Computed values

vdW-DF-cx gives TaIrO4 [P2_1/c, #14] (remark: doubtful: it includes the strain energy of another functional's geometry) an energy of formation of -2.03 eV per atom.

DFT (r2SCAN) gives Pb2ZrTiO6 (lead zirconate titanate 50/50) [Pmm2, #25] (remark: doubtful: it includes the strain energy of another functional's geometry) an energy of formation of -2.68 eV per atom.

DFT (PBE) predicts that GaAlBN3 [P3m1, #156] (remark: doubtful: it includes the strain energy of another functional's geometry) has an energy of formation of -0.66 eV per atom.

LAK gives Hf2TiNb2N5 [Immm] (remark: doubtful: it includes the strain energy of another functional's geometry) an energy of formation of -1.49 eV per atom.

DFT (PBE) gives In2SbAs [Pmm2, #25] an energy of formation of -0.16 eV per atom.

DFT (PBEsol) predicts that InS (indium(II) sulfide) [P6_3/mmc, #194] has an energy of formation of -0.41 eV per atom. Experimentally, InS (Pnnm) has a formation enthalpy of -138.1 kJ/mol (298.15 K).

PET-OMat-S (machine-learned potential) predicts that Ti4ZnGeC2 [P-6m2, #187] has an energy of formation of -0.72 eV per atom.

DFT (r2SCAN) gives Re3P [I-42m] an energy of formation of -0.04 eV per atom.

DFT (LDA) predicts that Cd2SSe [Cm, #8] has an energy of formation of -0.59 eV per atom.

MACE-MPA-0 (machine-learned potential) predicts that NiIn2 [P-3m1, #164] has an energy of formation of 0.05 eV per atom.

PET-MAD-S 1.6 (machine-learned potential) gives In5PAs4 [I-4m2, #119] an energy of formation of -0.38 eV per atom.

DFT (LDA) gives ZnIn2P2I2 [R3m, #160] an energy of formation of -0.22 eV per atom.

PET-OMAD-S (machine-learned potential) gives TiTa2NbAl8 [Imm2] an energy of formation of -0.32 eV per atom.

MACE-MPA-0 (machine-learned potential) predicts that PtGe (platinum monogermanide) [P6_3/mmc, #194] has an energy of formation of -0.46 eV per atom. As measured, PtGe (Pnma) has a formation enthalpy of -0.47 eV per atom (by direct synthesis calorimetry).

DFT (PBEsol) predicts that Hf3IrSi4 [Pm, #6] has an energy of formation of -0.68 eV per atom.

PET-MAD-S 1.6 (machine-learned potential) predicts that WP (tungsten monophosphide) [I4_1md, #109] has an energy of formation of -0.39 eV per atom.

SevenNet-0 (machine-learned potential) gives HfSiC2 [P3m1] an energy of formation of -0.20 eV per atom.

DFT (r2SCAN) gives SnGeSi2Se8 [Pmmm, #47] (remark: doubtful: it includes the strain energy of another functional's geometry) an energy of formation of -0.06 eV per atom.

DFT (LDA) gives In2AuSn [P-3m1, #164] (remark: doubtful: it includes the strain energy of another functional's geometry) an energy of formation of -0.01 eV per atom.

DFT (PBE) gives LuLaTa2O8 [P2, #3] (remark: doubtful: it includes the strain energy of another functional's geometry) an energy of formation of -3.23 eV per atom.

LAK gives NiCo2Si6 [P-3m1, #164] (remark: doubtful: it includes the strain energy of another functional's geometry) an energy of formation of -0.21 eV per atom.

BLYP predicts that SrLa2TiO6 [R32, #155] has an energy of formation of -3.23 eV per atom.

rSCAN gives Au4Ga7Al [Amm2, #38] (remark: doubtful: it includes the strain energy of another functional's geometry) an energy of formation of -0.26 eV per atom.

DFT (PBE) gives Co2WTeO8 [P2] an energy of formation of -1.28 eV per atom.